Q: What does r2SCAN+D4 give for Ba3MgO4 [Pm-3m, cubic]?
A: The harmonic mean of the directional hole effective masses is 0.852 m_e.

Task: estimate the HSEsol result for CrB-type GeY [Cmcm, orthorhombic] (ε_biax = +1.6% in the (001) plane).
Answer: density of states within about 0.2 eV of the Fermi energy 0.379 states/eV per atom, average v_F 5.841 10⁵ m/s, energy relative to the unstrained structure 7.168 meV per atom and direction-averaged in-plane stress σ_ip (positive for tension) 3.014 GPa

Q: What does r²SCAN give for delta′-niobium nitride (at a pressure of 5 GPa)?
A: The single-crystal elastic constant C13 is 180.4 GPa, the single-crystal elastic constant C33 is 698.9 GPa, the single-crystal elastic constant C44 is 223.3 GPa, the ν (Hill average) is 0.241, the polycrystalline P-wave velocity is 8.785 km s⁻¹ and the transverse elastic wave velocity in the polycrystal is 5.133 km s⁻¹.
In experiments on NbN (hexagonal epsilon-NbN, P63/mmc) at ambient pressure, the Poisson's ratio is 0.272 (ceramic, 300 K, ultrasonic interferometry), the longitudinal speed of sound is 8.77 km/s (ceramic, 300 K, ultrasonic interferometry) and the transverse speed of sound is 4.91 km/s (ceramic, 300 K, ultrasonic interferometry).

Q: What does vdW-DF2 give for AuBa2 [P-3m1, trigonal]?
A: The single-crystal elastic constant C13 is 8.08 GPa, the single-crystal elastic constant C33 is 18.22 GPa, the single-crystal elastic constant C44 is 4.95 GPa, the ν (Hill average) is 0.300, the polycrystalline P-wave velocity is 2.030 km s⁻¹ and the transverse elastic wave velocity in the polycrystal is 1.085 km s⁻¹.

Task: estimate the r²SCAN result for Ni2HfGe2 [I4/mmm].
Answer: electron-phonon resistivity at 300 K 19.7 μΩ cm

Q: What does r²SCAN give for CNV4 [P-3m1, trigonal]?
A: The ρ_ph(300 K) in the ab plane is 22.64 μΩ cm, the phonon-limited resistivity along the c axis at room temperature is 17.58 μΩ cm, the total EPC strength λ is 0.360 and the mean free path of electrons at room temperature is 5.827 nm.

Q: What does HSE06 give for Cu2CdSiS4 [Pmn21] (at 2.5 GPa)?
A: The calculated E_gap is 2.45 eV.
As measured, Cu2CdSiS4 (orthorhombic, Pmn21) at ambient pressure has a band gap of 2.45 eV.

Task: estimate the PET-OMat-S (machine-learned potential) result for wurtzite-derived Mg2N3Sb (under uniaxial strain of -0.8% in the [001] direction).
Answer: V/N 13.9 Å^3/atom